- PbSnS3 in C2/m, on the lattice of BaSnS3: DFT (r2SCAN) calculated band gap 0.79 eV [experiment: unstrained PbSnS3 (orthorhombic, Pnma): band gap = 1.05 eV]
- Y2Cl2I3Br in P1, #1, same cell size and shape as Sc2Cl2I3Br: PBE0-1/3 calculated band gap 4.70 eV
- Zn4Sr in I4/mmm, #139: hybrid DFT (HSE06) calculated band gap 0.00 eV
- Pb2GeSiSe8 in C2/m: HSE12s calculated band gap 0.00 eV
- GaAgHf in P-6m2, #187: r2SCAN+SOC calculated band gap 0.00 eV
- Tl2La2SSe3 in P3m1, #156: hybrid DFT (HSE06) calculated band gap 2.36 eV
- PbSe2 in Pnnm, #58: DFT (r2SCAN) calculated band gap 0.60 eV
- SrTe in P6_3/mmc, #194, uniaxial strain ∥ [11-20]: +1.2%: DFT (r2SCAN) calculated band gap 2.24 eV [experiment: unstrained SrTe (Fm-3m): smallest direct gap = 3.6 eV (optical spectroscopy)]
- CuAg2AsTe4 in I-4, #82, -1% isotropic strain within the (110) plane: HISS (remark: doubtful) calculated band gap 0.57 eV
- GaInSTe in P1, #1: HSE06+D3 calculated band gap 1.44 eV
- HfAg2BaSe3S in P1, #1: DFT (PBEsol) (remark: doubtful: the cells may differ in a second way, such as a distortion that only some of them made, so their differences needn't come from the stated change) calculated band gap 1.01 eV
- TlScGeBr6 in P312, #149, same cell size and shape as ScTlGeCl6: hybrid DFT (HSE06) calculated band gap 3.04 eV
- B4N2PAs in R3m, #160: hybrid DFT (HSE06) calculated band gap 0.63 eV
- GeSiC in Imm2, +3% uniaxial strain along [100]: hybrid DFT (HSE06) (remark: doubtful) calculated band gap 0.43 eV
- Co2FeScC in P4/mmm, #123: PBEsol+DMFT calculated band gap 0.00 eV
- PtHfTiSe6 in P312, #149: optB88-vdW calculated band gap 0.34 eV
- NaK2N9 in C2/m, #12: evGW0@r2SCAN calculated band gap 7.45 eV
- In2ZnLaCd in I-4m2, #119: HISS+SOC calculated band gap 0.00 eV
- VW2Si6 in Fmmm, #69: PBEsol+DMFT calculated band gap 0.00 eV
- Ga2NbTa3B2 in Cm, #8: HISS calculated band gap 0.00 eV
- SnIrMgLi in F-43m, #216: HISS calculated band gap 0.00 eV
- fergusonite LaNbO4 in C2/c: rev-vdW-DF2 calculated band gap 3.81 eV [experiment: band gap = 4.35 eV (monoclinic fergusonite, powder, UV-vis diffuse reflectance)]
- Al4Fe5Si in P4/mmm, #123, ε_biax = +3% in the (110) plane, all other strains zero: hybrid DFT (HSE06) (remark: doubtful: the cell isn't fully relaxed) calculated band gap 0.00 eV
- ZnBeTe2 in R3m, #160, +1.2% isotropic strain within the (0001) plane: mBEEF calculated band gap 2.29 eV
- HgTe in F-43m, #216, ε_biax = +2.4% in the (001) plane, all other strains zero: LAK calculated band gap 0.00 eV [experiment: unstrained HgTe (F-43m): band gap = 0.0 eV (300 K)]
- SnCu2BeSeS3 in P1, #1, under 5 GPa: r2SCAN0 calculated band gap 2.75 eV
- B3As2Sb in Imm2, +3% uniaxial strain along [010], other dimensions held: DFT (r2SCAN) calculated band gap 0.78 eV
- FeCsF6 in R-3m, #166: r2SCAN+rVV10 calculated band gap 2.27 eV
- Pd2HfSi in P6_3/mmc, #194, same cell size and shape as HfPd2Al: DFT (r2SCAN) calculated band gap 0.00 eV
- Ga2Al3N5 in Imm2, at 20 GPa: hybrid DFT (HSE06) calculated band gap 4.54 eV [experiment: Ga2Al3N5 (alloy, P63mc): band gap = 5.0 eV (film, 10 K, band-edge photoluminescence peak)]
- Pb2AcKSe4 in I4/mmm, #139: hybrid DFT (HSE06) calculated band gap 1.53 eV
- CoTa4Si in I422, #97, uniaxial strain ∥ [110]: +0.8%: hybrid DFT (HSE06) calculated band gap 0.00 eV